crystal & symmetry & system & method & remark & formation energy [eV/atom] & observed \\
\hline
In3Ga4P7 & R3m & - & PET-OMAD-S (machine-learned potential) & - & -0.29 & - \\
In2GaP3 & Cc & - & r²SCAN & doubtful: it includes the strain energy of another functional's geometry & -0.40 & - \\
GaAl2As3 & Cm & Cm order with 39% unlike pairs & MACE-MPA-0 (machine-learned potential) & - & -0.44 & - \\
Ta3NbCr2N6 & Pm & spins ferromagnetic & r²SCAN & doubtful: it includes the strain energy of another functional's geometry & -0.95 & - \\
Au2GeP2 & Cmcm & - & MACE-MPA-0 (machine-learned potential) & - & -0.02 & - \\
PZT 50/50 (Pb2ZrTiO6) & P4mm & - & LAK & - & -2.75 & - \\
HfV2N3 & I4/mmm & - & MACE-MPA-0 (machine-learned potential) & - & -1.31 & - \\
ordered TiS0.5Se1.5 & P3m1 & - & PET-OMat-S (machine-learned potential) & doubtful: it includes the strain energy of another functional's geometry & -1.01 & - \\
ZnTiCSe & R3m & - & r²SCAN & - & -0.14 & - \\
Ni3Ga2Sn2 & Cm & - & GGA-PBE & - & -0.24 & - \\
Ga4AlIn3Sb8 & R3m & - & GGA-PBE & - & -0.13 & - \\
YSb3Te6 & R3m & - & r2SCAN+rVV10 & doubtful: it includes the strain energy of another functional's geometry & -0.50 & - \\
Ce2TaPO8 & Cm & - & MACE-MPA-0 (machine-learned potential) & - & -2.95 & - \\
Al6NP2As3 & P3m1 & - & MACE-MPA-0 (machine-learned potential) & - & -0.52 & - \\
HfZrSe2Te2 & P2/m & - & MACE-MPA-0 (machine-learned potential) & doubtful: it relaxed to a cell whose proportions differ from the given one's by over 8% & -1.10 & - \\
BaTiO2S & P4/mmm & - & GGA-PBE & doubtful: it includes the strain energy of another functional's geometry & -2.36 & - \\
MnPdOSe & Cm & - & LDA & - & -0.67 & - \\
ordered GaAs0.25Sb0.75 & R3m & - & PET-OMat-S (machine-learned potential) & - & -0.17 & - \\
barium monosilicide (BaSi) & Cmcm & - & GGA-PBE & doubtful: it includes the strain energy of another functional's geometry & -0.43 & formation enthalpy = -100 kJ/mol (give or take 0.03, by Knudsen effusion) \\
ilmenite-type SnMnO3 & R-3 & - & GGA-PBEsol & - & -1.58 & - \\
Al2B4N3P3 & Cm & - & PBE+D4 & doubtful: it includes the strain energy of another functional's geometry & -0.55 & - \\
MgHg2ZnSe4 & Pmm2 & - & GGA-PBE & doubtful: it includes the strain energy of another functional's geometry & -0.59 & - \\
manganese(II) selenide (MnSe) & F-43m & spins ferromagnetic & r²SCAN & - & -0.89 & MnSe (α, Fm-3m): formation enthalpy = -171.5 kJ/mol (298.15 K) \\
Bi3AsSeTe5 & Cm & - & GGA-PBEsol & - & -0.19 & - \\